DFT results

Ca3As2 (Pbcn) | DFT (r2SCAN) | ΔEf: -1.3 eV/atom
BeNaF₃ (No. 167) | r2SCAN+rVV10 | ΔEf: -3.3 eV/atom
TlNaSe (No. 62) | DFT (r2SCAN) | ΔEf: -0.8 eV/atom
ilmenite-type BiAgO₃ | DFT (r2SCAN) | ΔEf: -0.7 eV/atom
CeBaCs₂O₄ (No. 82) | DFT (r2SCAN) | ΔEf: -2.5 eV/atom
KGeP (P63mc) | DFT (r2SCAN) | ΔEf: -0.4 eV/atom
Cu₂Ca₂P₂H (No. 187) | DFT (r2SCAN) | ΔEf: -0.8 eV/atom
SnTh₃C (No. 221) | DFT (r2SCAN) | ΔEf: -0.4 eV/atom
AlLaSr₂O₅ (No. 33) | DFT (r2SCAN) | ΔEf: -3.3 eV/atom
CuLuSi (No. 186) | DFT (r2SCAN) | ΔEf: -0.7 eV/atom
In₄Ba (No. 139) | DFT (r2SCAN) | ΔEf: -0.5 eV/atom
NiW₂TiB₃ (No. 63) | r2SCAN+rVV10 | ΔEf: -0.6 eV/atom
MgBaSe₂ (No. 36) | r2SCAN+rVV10 | ΔEf: -1.9 eV/atom
ZnGeAsP (No. 3) | hybrid DFT (HSE06) | ΔEf: -0.2 eV/atom
Zr₃HfSb₂ (No. 115) | DFT (r2SCAN) | ΔEf: -0.7 eV/atom
K₂S₃ (No. 36) | DFT (r2SCAN) | ΔEf: -1.0 eV/atom; vs observed: formation enthalpy -467.3 kJ/mol (powder, 298.15 K, National Bureau of Standards selected value from evaluated thermochemical measurements)
cubic ZrOS | DFT (r2SCAN) | ΔEf: -2.8 eV/atom
Ba₂H₃Cl (No. 164) | rev-vdW-DF2 | ΔEf: -1.2 eV/atom
CaNaBO₃ (No. 194) | DFT (r2SCAN) | ΔEf: -2.7 eV/atom
V₂MgBaNa₂O₈ (No. 147) | DFT (r2SCAN) | ΔEf: -2.8 eV/atom
CsCuSe (Cmcm) | DFT (PBEsol) | ΔEf: -0.7 eV/atom
ZnCaSi (No. 216) | DFT (r2SCAN) | ΔEf: -0.3 eV/atom
HgRaTeS (No. 36) | vdW-DF-cx | ΔEf: -1.1 eV/atom
SnCaF₆ (No. 225) | r2SCAN+rVV10 | ΔEf: -3.3 eV/atom
LuTiB4 (P6/mmm) | DFT (r2SCAN) | ΔEf: -0.9 eV/atom
SnNa₂OTe (No. 71) | optB86b-vdW | ΔEf: -1.0 eV/atom
Ag₆AsI₃ (No. 167) | r2SCAN+D4 | ΔEf: 0.0 eV/atom
Zr₃P₂Te (No. 194) | DFT (PBEsol) | ΔEf: -1.3 eV/atom
Ti₃O₃N₂F₄ (No. 38) | DFT (r2SCAN) | ΔEf: -2.8 eV/atom
ZrAs (P63/mmc) | DFT (r2SCAN) | ΔEf: -1.3 eV/atom
IrCaN (No. 131) | r2SCAN+rVV10 | ΔEf: -0.8 eV/atom
LiBeB (Pnma) | DFT (r2SCAN) | ΔEf: -0.1 eV/atom